Computed values

Within PBEsol, LuLiCs2Cl6 (Fm-3m) (at 1.5 GPa) is found to have a volume of 25.8 Å³ per atom. Sn2GaN (P63/mmc) was studied in PET-OMAD-S (machine-learned potential), where its volume equals 18.7 Å³ per atom. Within PBEsol, ordered InP0.25As0.75 (I212121) is found to have a volume of 27.3 Å³ per atom. Ni2YCAs (Cmcm) was studied in PBE, where its volume equals 14.0 Å³ per atom. In3Te4 (Fd-3m) was studied in PBEsol, where its volume equals 33.6 Å³ per atom. Within rev-vdW-DF2, InBN2 (P-6m2) is found to have a volume of 14.5 Å³ per atom. Within PET-OMAD-S (machine-learned potential), bismuth vanadium tetraoxide (P-4m2) is found to have a volume of 11.4 Å³ per atom. As measured, BiVO4 (Pbcn) has a volume of 13.51 Å³/atom (diffraction). Within PBEsol, A-type Lu2O3 (P-3m1) is found to have a volume of 13.0 Å³ per atom. Experimentally, Lu2O3 (I213) has a volume of 14.02 Å³/atom (diffraction).